ZrBa2S2Te2 (I4/mmm, tetragonal), +1.5% uniaxial strain along [001]; PBE0-1/3; calculated band gap 1.73 eV
Sc4PSeS2 (P2/m, monoclinic); LDA; calculated band gap 0.00 eV
Hg3S2Se (P63mc, hexagonal), +1% biaxial strain in the (0001) plane; LDA; calculated band gap 0.00 eV
AlCoRuZr (F-43m, cubic); HSE (remark: doubtful); calculated band gap 0.69 eV
SnBr2 (Pnma, orthorhombic); evGW@r2SCAN; calculated band gap 3.83 eV; vs experiment: band gap = 3.5 eV (single crystal, 300 K, optical absorption)
ordered CdS0.4Se0.6 (I4/mmm, tetragonal); HSE; calculated band gap 0.52 eV
In4Al3P5As2 (R3m), +1% uniaxial strain along [11-20]; HSE; calculated band gap 1.70 eV
CdZnSSe (R3m); LDA; calculated band gap 0.92 eV; vs experiment: Cd0.5Zn0.5S0.5Se0.5 (wurtzite, P63mc): band gap = 2.45 eV (film, 300 K, optical transmission)
CuAu7 (I4/mmm, tetragonal); LDA; calculated band gap 0.00 eV
ordered Mg0.25Zn0.75S0.75Te0.25 (P3m1, trigonal); HSE; calculated band gap 1.33 eV
GdBa2SbO6 double perovskite; LDA; calculated band gap 3.57 eV; vs experiment: band gap = 4.46 eV (UV-Vis reflectance)
BiAg3Se4 (Fmm2, orthorhombic); WC; calculated band gap 0.00 eV
Pb2SiGe2 (R3m, rhombohedral); HSE; calculated band gap 0.00 eV
AlPt6Hf (Amm2, orthorhombic); LDA; calculated band gap 0.00 eV
hcp Co (P63/mmc, hexagonal), -2.4% uniaxial strain along [1-100], other dimensions held; GGA-PBEsol; calculated band gap 0.00 eV; vs experiment: unstrained Co (P63/mmc): band gap = 0 eV (a metal, no gap)
GeSi13 (Cm, monoclinic); optB88-vdW; calculated band gap 0.66 eV
InPd (C2/m, monoclinic); MS2; calculated band gap 0.00 eV; vs experiment: InPd (B2, Pm-3m): band gap = 0 eV (a metal, no gap)
In2Ga2SbTe3 (Imm2), on the lattice of Al2In2SbTe3; GGA-PBEsol; calculated band gap 0.00 eV
Pd3Sc2Y (P4/mmm, tetragonal), at 10 GPa; LDA; calculated band gap 0.00 eV
La2NSF (C2/m, monoclinic); HSE; calculated band gap 3.05 eV
CoOsZrHf (F-43m, cubic); GGA-PBEsol; calculated band gap 0.00 eV
Mg2Si (Pnma); HSE; calculated band gap 0.00 eV; vs experiment: Mg2Si (cubic, Fm-3m): band gap = 0.77 eV
MoSr3O6 (P21/c, monoclinic); HSE; calculated band gap 3.69 eV
Pt2WS4Te2 (C2/m, monoclinic); HSE (remark: doubtful: a missing or small moment may come from starting with too little spin, or none); calculated band gap 0.00 eV
RbLaSe2 (R-3m); HSE; calculated band gap 3.04 eV
CuGdO3 (R-3c, rhombohedral); HSE; calculated band gap 0.00 eV
C2H12F6N6Ti (C2/m, monoclinic), -1.2% biaxial strain in the (001) plane; HSE06+D3; calculated band gap 4.40 eV
ordered Mg0.125Hg0.875Te (I-42m, tetragonal), on the lattice of MgCd7Te8; r²SCAN; calculated band gap 0.00 eV
MnAg2 (C2/m), +1.5% biaxial strain in the (010) plane, other dimensions held; PBEsol+DMFT; calculated band gap 0.00 eV
Al2Mn3B2 (Cmmm, orthorhombic), spins ferromagnetic; HISS; calculated band gap 0.00 eV
GeSi5 (C222, orthorhombic), +1.5% biaxial strain in the (001) plane; GFN1-xTB (tight binding); calculated band gap 0.33 eV
AuNi2 (P-3m1, trigonal), on the lattice of Rh2Au; rSCAN; calculated band gap 0.00 eV